Computed values

At the HSE06 hybrid DFT level, TlWOBr4 [C2/m] (under biaxial strain of +1.6% in the (100) plane, other dimensions fixed) shows a calculated band gap of 0.0 eV.
According to r²SCAN+rVV10, LaCo2As2 [Fmmm] has a calculated band gap of 0.0 eV.
According to DFT (PBEsol), ordered VSe1.5Te0.5 [P-6m2] (with the lattice vectors of Mo2Se3Te) has a calculated band gap of 0.0 eV.
According to HSE12, Nb2Hf2N3 [Imm2] (with the lattice vectors of Hf2W2N3) has a calculated band gap of 0.0 eV.
At the r²SCAN0 level, Li4Sn2Se3STe2 [P1] shows a calculated band gap of 3.4 eV.
At the HSE06 hybrid DFT level, InAgMg2Se4 [I-42m] (-1.5% equibiaxial strain in (100)) shows a calculated band gap of 2.2 eV.
According to DFT (PBEsol), Rh2LaB2O [I4/mmm] (strained +1.5% in shear between [110] and [001]) has a calculated band gap of 0.0 eV.
At the r²SCAN+SOC level, L12 SnPt3 (under biaxial strain of +2% in the (001) plane, other dimensions fixed) shows a calculated band gap of 0.0 eV.
At the DFT-LDA level, HfMnN2 [P3m1] (with the lattice vectors of ZnHfN2) (remark: doubtful: the cell isn't fully relaxed) shows a calculated band gap of 0.0 eV.
At the HSE06 hybrid DFT level, InYO3 [Pnma] (-1.5% equibiaxial strain in (001)) shows a calculated band gap of 4.4 eV. Experiment gives unstrained InYO3 (P63cm) a band gap of 3.8 eV (powder, diffuse reflectance edge).
According to HSE06 hybrid DFT, Tl3YAc2Te6 [C2/m] (under biaxial strain of +2% in the (010) plane, other dimensions fixed) has a calculated band gap of 1.8 eV.
According to r2SCAN meta-GGA, AlPt2Sc [P63/mmc] has a calculated band gap of 0.0 eV.
At the rSCAN level, NaBeAs [P-6m2] (on the lattice of NaBeP) shows a calculated band gap of 0.7 eV.
According to r2SCAN meta-GGA, Mo2CrLi3O6 [C2/m] (remark: not the ground state; doubtful: the gap is so narrow that the bands may be crossed or inverted) has a calculated band gap of 0.1 eV.
At the r2SCAN meta-GGA level, PdCo4 [C2/m] shows a calculated band gap of 0.0 eV.
At the DFT (PBEsol) level, CuPd2Mg [P4/mmm] shows a calculated band gap of 0.0 eV.
At the r²SCANh level, Sr2PdSe [R-3m] shows a calculated band gap of 1.2 eV.
According to HSE06+D3(BJ), GaSeH [P1] has a calculated band gap of 2.8 eV.
According to GLLB-SC, stannite ZnCu2GeS4 has a calculated band gap of 1.6 eV. Experiment gives it a band gap of 2.25 eV (stannite, 300 K, direct).
At the RS-DDH level, Cd3BeS2Se2 [R3m] (under biaxial strain of +1% in the (10-10) plane, other dimensions fixed) shows a calculated band gap of 1.9 eV.
At the GLLB-SC level, Mg2SrN2 [P-3m1] shows a calculated band gap of 3.9 eV.
At the HSE06 hybrid DFT level, TaNb2Cr2Mo [Cmmm] (+2.4% biaxial strain in the (010) plane, other dimensions held) shows a calculated band gap of 0.0 eV.
At the HSE12 level, Bi3Al3Cd2ZnS3 [Cm] shows a calculated band gap of 0.3 eV.
At the r2SCAN meta-GGA level, ordered Sr0.5Ca0.5ZnCl4 [I-4] shows a calculated band gap of 5.1 eV.
According to vdW-DF-cx, In4As3Bi [Amm2] has a calculated band gap of 0.0 eV.
At the HSE06+D3(BJ) level, ordered InGaTe2.5S0.5 [Cm] shows a calculated band gap of 1.0 eV.
At the DD-RSH-CAM level, zinc blende CaSe shows a calculated band gap of 5.0 eV. In experiments on CaSe (NaCl structure, Fm-3m), the band gap is 3.85 eV (2 K, indirect, X-Gamma).
According to HSE06 hybrid DFT, Zn5CdSTe2Se3 [Cm] has a calculated band gap of 1.9 eV.
At the HSE06 hybrid DFT level, Hf2TaC2 [R-3m] shows a calculated band gap of 0.0 eV.
According to HSE06 hybrid DFT, NbBiBa2O6 [R-3] has a calculated band gap of 3.2 eV. In experiments on NbBiBa2O6 (double perovskite, R-3), the band gap is 2.8 eV (film, 300 K, UV-vis-NIR absorption).
According to HISS, ordered Si0.4375Ge0.5625 [P3m1] (under uniaxial strain of +1.6% in the [0001] direction) has a calculated band gap of 1.0 eV.
According to r²SCANh, TlLi2P [Fm-3m] has a calculated band gap of 0.4 eV.